DFT results

compound & space group & functional & cell volume per atom [Å3/atom] & experiment \\
\hline
tetragonal InAlP2 & I-42d, no. 122 & optB86b-vdW & 23.0 & - \\
3R-ZrCl2 & - & vdW-DF2 & 23.4 & volume 21.33 Å³/atom (diffraction) \\
cubic HoNiSb & F-43m, no. 216 & B3LYP & 21.6 & volume 20.46 Å³/atom (diffraction) \\
monoclinic Na2In2GeS6 & Cc, no. 9 & DFT (r2SCAN) & 25.8 & volume 25.07 Å³/atom (293 K, diffraction) \\
hexagonal Mn3Sn & P63/mmc, no. 194 & BEEF-vdW & 15.3 & volume 15.77 Å³/atom (diffraction) \\
half-Heusler HfCoSb & - & optB86b-vdW & 18.2 & - \\
normal spinel MgAl2O4 & - & BEEF-vdW & 9.8 & volume 9.45 Å³/atom (diffraction) \\
CsSbS2 & P21/c & r2SCAN+D4 & 32.8 & volume 32.64 Å³/atom (diffraction) \\
rhombohedral Tl2O & R-3m, no. 166 & rVV10 & 24.0 & volume 22.51 Å³/atom (diffraction) \\
tetragonal Nb5Ge3 & - & revPBE & 17.1 & - \\
orthorhombic BaSn2S5 & Pccn, no. 56 & DFT (LDA) & 23.9 & volume 25.21 Å³/atom (293 K, diffraction) \\
cubic Laves phase YbAl2 & - & AM05 & 19.6 & - \\
monoclinic Pb3BiV3O12 & Cc, no. 9 & optB86b-vdW & 16.4 & - \\
orthorhombic K4Nb6O17 & Pna21, no. 33 & rev-vdW-DF2 & 15.6 & volume 15.55 Å³/atom (diffraction) \\
marcasite-type RuSb2 & - & r2SCANh & 21.2 & volume 21.05 Å³/atom (diffraction) \\
Li3NiCoMnO6 & C2 & LAK & 8.6 & - \\